Calculated properties

HSE06 hybrid DFT run on In₂Li₂SiS₆ (Cc, monoclinic) finished: V/N = 22.5 Å³ per atom; vs measured: volume = 21.87 Å³/atom (296 K, diffraction)